Computed values

Crystal	Symmetry	Case	Theory	Volume [Å3/atom]	expt.
BaIrNiZn	R3m	-	LDA	20.6	-
Zr3MoSi2Ge2	Pmm2	-	r2SCAN	17.9	-
TiWAl	Fmm2	-	LDA	15.3	-
Sb<sub>3</sub>Se<sub>2</sub>	R-3m	(0001) biaxial strain, ε = -1.2%	SevenNet-l3i5 (machine-learned potential)	28.5	-
Hf<sub>3</sub>V<sub>2</sub>In	Cmmm	-	PBEsol	18.6	-
Bi<sub>2</sub>OTe<sub>2</sub>	C2/m	-	r²SCAN+D3(BJ)	29.2	-
TiRu<sub>3</sub>	P6<sub>3</sub>/mmc	-	vdW-DF3-opt1	13.9	-
Zn<sub>2</sub>CdO<sub>3</sub>	Cmc2<sub>1</sub>	-	HSE06	13.2	-
LaHBr2	P63/mmc	-	r²SCAN+D3(BJ)	25.5	-
Sc2RuPd	P4/mmm	-	HSE06	17.0	-
aluminum (Al)	R-3m	-	PET-OMAD-S (machine-learned potential)	23.1	Al (Fm-3m): volume 16.60 Å³/atom (diffraction)
BaRh2Ga	R-3m	-	PET-OMAD-S (machine-learned potential)	22.7	-
Cr2Mn3Al	P4/mmm	+3% biaxial strain in the (001) plane	MS-B86bl	11.6	-
CuAgHgSnSe<sub>2</sub>Te<sub>2</sub>	C2	(010) biaxial strain, ε = -0.8%	PET-OMat-S (machine-learned potential)	29.9	-
CsTaF6	Fm-3m	-	PBEsol	29.0	-
ScSi2	P21/m	-	HSE06	16.7	ScSi2 (P6/mmm): volume 14.97 Å³/atom (diffraction)